Calculated properties

[DFT (r2SCAN)] ordered Al0.75In0.25P (Cm): formation enthalpy = -0.63 eV per atom
[BLYP] ZnAu2Y3 (P4/mmm): volume per atom = 24.3 Å³ per atom
[PBEsol+D3] c-BN, +1.2% strain applied along the [001] axis (remark: without LO-TO splitting): highest phonon wavenumber at q = 0 (without LO–TO splitting) = 1080 1/cm [experiment: unstrained BN (F-43m): highest zone-centre phonon = 1054 cm⁻¹]
[MACE-MPA-0 (machine-learned potential)] GaAlIn2O4 (C2) (remark: without LO-TO splitting): highest phonon wavenumber at q = 0 (without LO–TO splitting) = 707 1/cm
[DFT-PBEsol] Zn2Sb2O7 (C2/m): ε(0) = 12.1
[SevenNet-l3i5+D3(BJ) (machine-learned potential)] InCd2AgS4 (I-42m), P = 3 GPa: volume per atom = 23.6 Å³ per atom
[DFT-PBEsol] Ta4Ti (R-3m): lowest optical-branch frequency at the BZ center (negative for an imaginary mode) = 92.02 1/cm
[BLYP] CoSr2O2Cl2 (I4/mmm): DOS near EF (about ±0.2 eV) = 0.468 states/eV per atom, spin polarization ratio near the Fermi energy = -82.69 %, largest single-site spin moment (m_max) = 2.157 μ_B
[LMBJ] LuNaTe2 (R-3m): harmonic average of the effective mass of holes over crystal directions = 0.397 mₑ
[DFT (r2SCAN)] BiLu2AsO8 (C2), (001) in-plane biaxial strain of -1.2% (remark: without LO-TO splitting): highest phonon wavenumber at q = 0 (without LO–TO splitting) = 802 1/cm
[hybrid DFT (HSE06)] ZrTi3Si4 (Cm), +2% uniaxial strain along [100]: volume per atom = 15.5 Å³ per atom
[hybrid DFT (HSE06)] CsKH2 (R3m): second-order elastic constant C13 = 3.53 GPa, second-order elastic constant C33 = 30.91 GPa, second-order elastic constant C44 = 6.01 GPa, Poisson's ratio (Voigt–Reuss–Hill average) = 0.234, polycrystalline longitudinal elastic wave velocity vl = 2.855 km s⁻¹, transverse elastic wave velocity in the polycrystal = 1.683 km s⁻¹
[PET-OMAD-S+D3(BJ) (machine-learned potential)] CuF3 (R-3c), (10-10) in-plane biaxial strain of -1.2%: strain energy per atom = 1.050 meV atom⁻¹, average of the two in-plane principal stresses (tension taken as positive) = -1.295 GPa
[hybrid DFT (HSE06)] Rh3NiGa2 (P2/m), on the lattice of Rh3PtGa2: net magnetization = 0.28 Bohr magnetons per atom
[rVV10] VTaN (P-3m1): volume per atom = 12.4 Å³ per atom
[r2SCAN+D3(BJ)] Ga3Au3S3Te2Se (P31m): lowest optical-branch frequency at the BZ center (negative for an imaginary mode) = 25.57 1/cm
[DFT-PBEsol] Sn2SrRb2Se4 (C2/m): average electron effective mass = 0.30 mₑ
[r2SCAN+rVV10] SnSb2Te4 (R-3m), +2.4% (0001) biaxial strain, out-of-plane dimension fixed (remark: without LO-TO splitting): highest phonon wavenumber at q = 0 (without LO–TO splitting) = 159 1/cm [experiment: unstrained SnSb2Te4 (rhombohedral septuple-layer, R-3m): highest zone-centre phonon = 162.4 cm⁻¹ (single crystal, 300 K, Raman)]
[DFT-PBEsol] CaTe (P63/mmc): lowest optical-branch frequency at the BZ center (negative for an imaginary mode) = 84.60 1/cm
[hybrid DFT (HSE06)] ReNbSe2Te2 (P3m1): calculated electronic band gap = 0.00 eV
[DFT (r2SCAN)] ZnS (R3m), in the ZnSe lattice (remark: without LO-TO splitting): highest phonon wavenumber at q = 0 (without LO–TO splitting) = 288 1/cm [experiment: unstrained ZnS (F-43m): highest zone-centre phonon = 278 cm⁻¹ (at 16 K, by Raman scattering)]
[DFT (r2SCAN)] In3CuY (Fmm2): DOS near EF (about ±0.4 eV) = 0.249 states/eV per atom, maximum phonon frequency at Γ (simulation cell) = 243.6 1/cm
[HSEsol] CdLiNaO2 (C2/m), (001) in-plane biaxial strain of +1.5%: volume per atom = 12.9 Å³ per atom
[DFT (r2SCAN)] Ag2SrSeTe (P3m1): volume per atom = 27.2 Å³ per atom
[PBE0] Al2AsSb (P-4m2), on the lattice of Ga2AsSb: calculated min. direct gap = 1.971 eV
[DFT-PBEsol] ordered W0.75Mo0.25 (R-3m): DOS near EF (about ±0.4 eV) = 0.526 states/eV per atom, maximum phonon frequency at Γ (simulation cell) = 232.2 1/cm
[DFT (r2SCAN)] Rb3BAs2 (C2/c), P = 4.5 GPa (remark: without LO-TO splitting): highest phonon wavenumber at q = 0 (without LO–TO splitting) = 1053 1/cm
[PET-OMat-S (machine-learned potential)] SrRu2GeP (I4mm): volume per atom = 18.8 Å³ per atom
[GW (G₀W₀@HSE06)] Y2InSc3N6 (P3m1): calculated min. direct gap = 2.153 eV
[SCAN] NbH (Cccm): calculated electronic band gap = 0.00 eV
[r2SCANh] PdYAs (F-43m): calculated min. direct gap = 1.016 eV
[PET-OMat-S (machine-learned potential)] Cu2GeTe3 (Imm2): lowest optical-branch frequency at the BZ center (negative for an imaginary mode) = 44.72 1/cm